Calculated properties

When C14H12N2Se4 in P-1, #2 (2 GPa) is calculated with rVV10 (remark: doubtful: the gap is so narrow that the bands may be inverted), the effective mass of electrons is 0.71 m0.
When YCu3P2 in P-3m1, #164 is calculated with r²SCAN, the calculated band gap is 0.00 eV.
When BiNbO4 in Cmc21, #36 (uniaxial strain ε = +2% along [010]) is calculated with PBEsol, the effective mass of electrons is 0.83 m0.
We ran PBEsol on Mg2ZrPbO6 in R3, #146 and found that its average volume per atom is 11.8 Å3/atom.
When PbMgS2 in Pmmn, #59 is calculated with LDA, the average volume per atom is 22.0 Å3/atom.
We ran PET-OMat-S (machine-learned potential) on ScMn2 in Fd-3m, #227 and found that its formation enthalpy is -0.16 eV atom⁻¹.
We ran WC on Fe5Si in P-3m1, #164 (+0.5% biaxial strain parallel to (0001)) and found that its total magnetic moment per atom is 1.59 Bohr magnetons per atom.
We ran MS0 on CsAgS3 in C2/c (+1% biaxial strain in the (001) plane) and found that its calculated band gap is 2.05 eV.
When W2CrTe4Se2 in P3m1, #156 (ISPIN = 1) is calculated with r²SCAN (remark: doubtful: it includes the strain energy of another functional's geometry), the energy relative to the FM-initialized state is 686.8 meV per Cr atom.
We ran HSE06 on BiAs3Se6 in P21/m, #11 and found that its unit-cell edge length a is 11.72 Å, its cell parameter along the b axis is 3.829 Å, its cell length c is 12.60 Å, its crystal density is 5.594 g/cm³, its average distance from each atom to its closest neighbor is 2.514 Å and its β (conventional cell) is 107.7 °.
We ran r²SCAN on WV2O6 in P42/mnm and found that its average volume per atom is 10.5 Å3/atom. Experiment gives it a volume of 10.54 Å³/atom (diffraction).
When C11H7N in P21, #4 is calculated with r²SCAN50, the calculated band gap is 5.68 eV.